Mg2HgZn5S8 in P3m1, neutral Zn vacancy (site 3 of 5), 64-atom cell; DFT (r2SCAN) (remark: doubtful); calculated largest spacing between adjacent energy levels near the Fermi level 1.297 eV
Ba2Pt5Ga4 in Fmmm, Si_Ga defect, 1 out of 12; r²SCAN+SOC (remark: doubtful: it includes the strain energy of another functional's geometry); energy of substitution -0.05 eV
SrLaO4 in Cm, (010) slab, t_film = 8.1 Å; BLYP; vacuum work function 3.78 eV
BaCuBiSe3 in P2_1/m, (010) slab, t_film = 6.2 Å; DFT (r2SCAN); EA 3.31 eV
Ti4WRu3 in P4/mmm, Ta substituting for Ti (8-fold site), 1 in 16; PBEsol+DMFT; maximum PM-phase persistent d-shell moment 0.083 μB; maximum short-time (τ = 0) d-shell moment 1.579 μB
Cs2Cu3SnF12 in R-3m, neutral Cu vacancy, 36-atom cell; r²SCAN+D3(BJ) (remark: not the ground state; doubtful: the moment doesn't fit the electron count, so bands are partly filled on this k-mesh); total spin magnetic moment of the cell 4.279 μB; maximum site-projected spin moment 0.959 μB
Sn2GeSiO8 in Imm2, O_i[0] defect, simulation box of 36 atoms; DD-RSH-CAM; calculated largest spacing between adjacent energy levels near the Fermi level 5.695 eV; calculated energy gap between occupied and unoccupied states 5.695 eV
rhombohedral LaNiO3; PBEsol+DMFT; maximum PM-phase persistent d-shell moment 0.543 μB; maximum short-time (τ = 0) d-shell moment 1.344 μB
Mg2Y3Au2AgIn in Cm, Pd substituting for Au, 1 in 6; DFT-PBEsol; density of states within about 0.4 eV of the Fermi energy 0.667 states/eV per atom
Sr2IrPt3Ge4 in C222, La_Sr defect, 1 out of 6; vdW-DF2 (remark: doubtful: it includes the strain energy of another functional's geometry); energy of substitution -0.24 eV
Ta2Mo3 in R-3m, (0001) slab, t_film = 4.6 Å; HSE12s; vacuum work function 3.51 eV
α-ZrSi in Pnma; DFT (r2SCAN); lattice parameter a 7.006 Å; b 3.795 Å; unit-cell edge length c 5.314 Å; mass density 5.609 g/cm3; mean nearest-neighbor separation 2.601 Å; minimum interatomic distance 2.464 Å; vs lab value: a = 6.968, b = 3.778, c = 5.291 Å (diffraction, on the paper's own axes), density 5.65 g/cm³ (FeB type, x-ray)
Mg5Y in R32, (10-10) slab, t_film = 6.4 Å; mTASK; vacuum work function 3.40 eV
Pt3ZrTeSe7 in P3m1, V_Pt[0] defect (site 3 of 3), 36-atom supercell, referenced to the pure elements; PET-MAD-S 1.6 (machine-learned potential) (remark: doubtful: it includes the strain energy of another functional's geometry); E_f 2.91 eV
Co3CuSn6 in P3m1; DFT (r2SCAN); calculated band gap Eg 0.00 eV
ZrTi4VN6 in P1, v_Ti[0] defect (site 4 of 4), simulation box of 36 atoms; vdW-DF-cx; density of states within about 0.4 eV of the Fermi energy 0.348 states/eV per atom